DFT results

formula  space group  case  observed  method  remark  ionization energy [eV]
monoclinic HfSnO₄  P2₁/m  (100) slab, 11.3 Å film  -  HSE06@PBE  -  8.15
BiSbSTe2  R3m  sheet, 2 layers  -  MS2  doubtful  4.42
trigonal ordered Mg₀.₂₅Zn₀.₇₅S₀.₅Se₀.₅  P3m1  (11-20) slab, 10.0 Å film  -  r2SCAN+D3(BJ)-ATM  -  6.15
ordered Zr₀.₅Ti₀.₅O₂  -  (100) surface slab, about 10 Å thick, with S for the outermost O  -  GGA-PBEsol  -  7.18
rhombohedral ordered Cd₀.₅Zn₀.₅S  R3m  (11-20) slab, 6.0 Å film  -  PBE+D3(BJ)  -  5.96
monoclinic ordered W₀.₅Mo₀.₅O₃  Pm  2D sheet, 2 layers  -  DFT-LDA  doubtful  7.98
alpha-cristobalite SiO₂  P4₁2₁2  (001) slab, 6.8 Å film  SiO2 (amorphous): ionisation energy 9.4 eV  GGA-PBE  -  7.88
orthorhombic CdHgZnTe₃  Imm2  (100) slab, 9.0 Å film  -  RPBE  -  5.00
monoclinic ordered GeS₀.₅Se₀.₅  P2₁/m  2D sheet, 2 layers  GeS0.5Se0.5 (alloy, Pnma): ionisation energy 5.6 eV (XPS)  rev-vdW-DF2  -  4.89
rhombohedral MgSiO₃  R3c  (11-20) slab, 9.8 Å film  -  DFT-LDA  -  6.86
orthorhombic NaSi₂N₃  Cmc2₁  (110) slab, 14.3 Å film  -  GGA-PBEsol  -  4.46
trigonal Mg₂ZnO₃  P-3m1  (11-20) slab, 9.0 Å film  -  PBE+U  -  4.86